DFT (r2SCAN) run on Sr3Se2Te [P-3m1] finished: Debye temperature from elastic constants = 249.4 K
hybrid DFT (HSE06) run on tetragonal Cs₂AuCdI (cesium gold cadmium iodide) [P4/nmm], at 4 GPa finished: wavenumber of the lowest-lying optical phonon at the Brillouin zone centre (negative if imaginary) = 11.82 1/cm
Hartree-Fock+SOC run on Mg2HfO4 [C2/m] finished: volume = 13 Å³ per atom
DFT (r2SCAN) run on tetragonal CsTaN₂ (cesium tantalum nitride) [I4̄2d] finished: volume = 21 Å³ per atom
HSE06+D3(BJ) run on monoclinic arsenic selenide [C2/m], +3% strain applied along the [100] axis finished: volume = 23 Å³ per atom [experiment: unstrained As2Se3 (C2/m): volume 23.13 Å³/atom (diffraction)]
DFT-PBEsol run on MgNiO2 [P4/mmm] (remark: doubtful; without LO-TO splitting) finished: top zone-centre optical mode = 536 1/cm
r²SCAN+D3(BJ) run on MgTe [R-3m], +1% biaxial strain in the (0001) plane finished: lattice parameter a = 4.664 Å, c-axis lattice parameter = 21.20 Å, density ρ = 3.789 g cm⁻³, avg. NN distance rNN = 2.796 Å, minimum distance from Mg to its nearest neighbors = 2.796 Å, longest Mg bond length in the first coordination shell = 2.877 Å [experiment: unstrained MgTe (wurtzite, P63mc): density 3.85 g/cm³]
hybrid DFT (HSE06) run on L10 iron platinum [P4/mmm] finished: volume = 14 Å³ per atom [experiment: volume 13.80 Å³/atom (diffraction)]
DFT (r2SCAN) run on tetragonal Mg₅SeTe₄ [I4̄m2], -1% isotropic strain within the (001) plane finished: volume = 32 Å³ per atom
DFT-PBEsol run on chalcopyrite CdSiAs2 [I-42d], +3% shear strain between [110] and [001] finished: E_strained − E_unstrained = 2.925 meV/atom, τ = 1.320 GPa
PET-MAD-S 1.6 (machine-learned potential) run on tetragonal Ca₂PSiSn₂ [P4mm] finished: wavenumber of the lowest-lying optical phonon at the Brillouin zone centre (negative if imaginary) = 50.36 1/cm
DFT (LDA) run on AgCuHgGeSe4 [I-4], +1% biaxial strain in the (100) plane finished: volume = 24 Å³ per atom